Calculated properties

compound, symmetry, system, method, result, experiment
FeS, I-4m2, -, DFT-PBE, average DOS within approximately ±0.4 eV of the Fermi level 1.120 states/eV per atom; highest Γ-point phonon frequency of the simulation cell 362.6 cm^-1; maximum local spin moment 2.279 Bohr magnetons, "FeS (hexagonal): ordered moment = 4 μB (for Fe, neutron diffraction)"
C3 Si5, Cm, (001)-plane biaxial strain: -0.8%, DFT-PBEsol, average DOS within approximately ±0.2 eV of the Fermi level 0.121 states/eV per atom; strain-induced change in total energy 1.539 meV per atom; average in-plane stress (tensile positive) -2.320 GPa, -
Hf3ZrSe8, C2/m, "+2% biaxial strain in the (100) plane, other dimensions held", DFT-HSE06, calculated band gap E_g 1.22 eV, -
Lu1 Ni5, P6/mmm, (11-20)-plane biaxial strain: +2.4%, WC, magnetic moment 0.25 μB/atom, -
Cd1 Cr6 Ge1, Pm-3, -, DFT-PBEsol, E_f 0.20 eV/atom, -
Cd3 Mg1 S2 Se2, Amm2, -, DFT-HSE06, calculated band gap E_g 2.24 eV, -
low-temperature phase MnBi, -, -, DFT-PBEsol, average DOS within approximately ±0.2 eV of the Fermi level 0.492 states/eV per atom; average Fermi velocity 5.667 10⁵ m/s; spin polarization near the Fermi level 6.15 %; maximum local spin moment 3.290 Bohr magnetons, "ordered moment = 3.5 μB (single crystal, for Mn, 300 K, single-crystal neutron diffraction)"
Hf3 O8 V1, C2/m, +3% uniaxial deformation along [010], CHGNet 0.3.0 (machine-learned potential), mean atomic volume 12.2 Å³ per atom, -